According to PBE+U, F6 Fe1 Mg1 Tl2 (space group Cmmm, No. 65) has a volume of 14.8 A^3/atom.

When unstrained TaC (Fm-3m) is measured, the volume is 11.04 Å³/atom (diffraction). According to rev-vdW-DF2, rock-salt TaC (space group Fm-3m, No. 225) (-2% uniaxial strain along [111]) has a volume of 11.0 A^3/atom.

According to MEAM (force field), CuZr (space group Pm-3m) has a volume of 17.3 A^3/atom.

According to DFT (PBE), ordered Ba₀.₂₅Ca₀.₇₅ (space group Fm-3m, No. 225) has a volume of 44.6 A^3/atom.

According to rigid-ion Morse (force field), ordered Sr₀.₅Ca₀.₅TiO₃ (space group Cmcm, No. 63) (-0.75% biaxial strain in the (010) plane) has a volume of 11.6 A^3/atom.

As measured, AlSb (F-43m) has a volume of 28.86 Å³/atom (diffraction). According to DFT (PBEsol), wurtzite AlSb has a volume of 29.3 A^3/atom.

At the MACE-MPA-0+D3(BJ) (machine-learned potential) level, ordered CsSnCl₁.₅Br₁.₅ (space group P-4m2, No. 115) (+1.2% uniaxial strain along [100]) shows a volume of 37.0 A^3/atom.

In experiments on Br3 Cs1 Cu2 (Cmcm), the volume is 29.52 Å³/atom (diffraction). According to revPBE, Br3 Cs1 Cu2 (space group Cmcm, No. 63) has a volume of 35.9 A^3/atom.

At the DFT (r2SCAN) level, ordered Ta₀.₅Nb₀.₅P (space group Imm2, No. 44) (-0.5% uniaxial strain along [100]) shows a volume of 15.8 A^3/atom.

According to DFT (PBEsol), Cd2 Mg3 Se6 Zn1 (space group P1, No. 1) (P1 order with 60% unlike pairs) has a volume of 26.2 A^3/atom.

At the MACE-MPA-0 (machine-learned potential) level, O6 Pb1 Sr2 Zr1 (space group P4/mmm, No. 123) shows a volume of 15.2 A^3/atom.

Experiment gives SiO2 (P6222) a volume of 13.23 Å³/atom (diffraction). According to PBE+D3(BJ), SiO2 (space group P6222) has a volume of 13.9 A^3/atom.

At the SevenNet-0 (machine-learned potential) level, ordered ScIn₀.₅Al₀.₅O₃ (space group R3, No. 146) shows a volume of 11.4 A^3/atom.

When Br4 Ge1 (P21/c) is measured, the volume is 34.68 Å³/atom (93 K, diffraction). According to DFT (LDA), Br4 Ge1 (space group P-43m, No. 215) has a volume of 31.5 A^3/atom.

According to DFT (PBEsol), C3 Ge1 Sn4 (space group P3m1, No. 156) (-0.75% biaxial strain in the (11-20) plane) has a volume of 18.3 A^3/atom.

According to PET-OMat-S (machine-learned potential), ordered Hg₀.₅Zn₀.₅Te (space group P-4m2, No. 115) (+3% biaxial strain in the (110) plane) has a volume of 33.8 A^3/atom.

According to DFT (PBEsol), N2 Si1 Zn1 (space group R-3m, No. 166) (-1% biaxial strain in the (0001) plane) has a volume of 8.4 A^3/atom.

According to PBE+D3(BJ), MoAsI (space group Pnma) has a volume of 22.3 A^3/atom.

According to DFT (PBE), Ba2Pd4PAs3 (space group P4mm) (-1% biaxial strain in the (110) plane) has a volume of 22.2 A^3/atom.

According to DFT (PBE), N2 Sn1 Zn1 (space group Ima2, No. 46) has a volume of 14.0 A^3/atom.

When unstrained Si (Fd-3m) is measured, the volume is 20.02 Å³/atom (diffraction). According to LAK, 2H-Si (-0.5% biaxial strain in the (10-10) plane) has a volume of 20.2 A^3/atom.

According to PET-OMat-S (machine-learned potential), Co4HfZrSi4 (space group P4/mmm) (+3.6% uniaxial strain along [110]) has a volume of 13.7 A^3/atom.

At the DFT (PBEsol) level, Ag3Bi2 (space group P-3m1) shows a volume of 24.2 A^3/atom.

In experiments on unstrained Al1 O4 Ta1 (C2/m), the volume is 11.73 Å³/atom (diffraction). At the PET-MAD-S 1.6 (machine-learned potential) level, Al1 O4 Ta1 (space group I-4m2, No. 119) (-3% biaxial strain in the (001) plane) shows a volume of 11.1 A^3/atom.

At the PET-OMat-S (machine-learned potential) level, O6 Sr2 Te1 Zn1 (space group C2/m, No. 12) shows a volume of 13.1 A^3/atom.

At the DFT (PBEsol) level, VNb2TaO8 (space group P2/m) (-1% biaxial strain in the (100) plane) shows a volume of 11.2 A^3/atom.

In the lab, CaTiO3 (Pnma) at ambient pressure shows a volume of 11.17 Å³/atom (diffraction). According to DFT (r2SCAN), cubic CaTiO₃ (space group Pm-3m, No. 221) (at 4 GPa) has a volume of 11.3 A^3/atom.

In experiments on CaWO4 (I41/a), the volume is 13.02 Å³/atom (298 K, diffraction). At the PET-OMat-S (machine-learned potential) level, CaWO4 (space group I41/a) shows a volume of 13.6 A^3/atom.

At the DFT (PBEsol) level, Co1 Fe1 Ni1 Pt1 (space group Pmm2, No. 25) shows a volume of 11.9 A^3/atom.

In experiments on Ir (Fm-3m), the volume is 14.15 Å³/atom (diffraction). At the DFT (r2SCAN) level, fcc Ir (space group Fm-3m, No. 225) shows a volume of 14.3 A^3/atom.

At the DFT (PBEsol) level, ordered Mg₀.₅Zn₀.₅HfO₃ (space group R3, No. 146) shows a volume of 11.3 A^3/atom.

According to CHGNet 0.3.0 (machine-learned potential), N2 Ru1 Zr1 (space group R-3m, No. 166) (at 10 GPa) has a volume of 10.7 A^3/atom.